Calculated properties

When PbWO4 (I41/a) is measured, the static permittivity is 21.4 (ceramic, microwave frequency). According to r2SCAN+D3, scheelite-type PbWO4 (space group I41/a) (remark: D3 may have made this false) has a static dielectric constant ε0 of 21.6. Measurements on Zn2Te3O8 (C2/c) find a static permittivity of 16.2 (monoclinic, ceramic, microwave). At the r2SCAN+rVV10 level, zincospiroffite (Zn2Te3O8) shows a static dielectric constant ε0 of 17.0. In the lab, NaClO3 (P213) shows a static permittivity of 5.28. According to PBEsol, cubic sodium chlorate has a static dielectric constant ε0 of 5.6. At the PBE level, Cs2W3O9(TeO3) (space group P63) shows a static dielectric constant ε0 of 22.6. When CsBr (Pm-3m) is measured, the static permittivity is 6.45 (CsCl structure, 75 K). At the HSEsol level, B2 cesium bromide shows a static dielectric constant ε0 of 7.5. Experimentally, LiZnNbO4 (P4322) has a static permittivity of 15.6 (powder, microwave dielectric measurement). According to r2SCAN0, tetragonal spinel lithium zinc niobate has a static dielectric constant ε0 of 15.0. According to r²SCAN, bismuth telluride iodide (BiTeI) (space group P3m1) has a static dielectric constant ε0 of 24.9. Experiment gives LiCuVO4 (Imma) a static permittivity of 7.4 (single crystal, along a, 2 K, linear background of quasi-static polarisation loops). At the HSE06+D3 level, LiCuVO4 (space group Imma) shows a static dielectric constant ε0 of 11.7.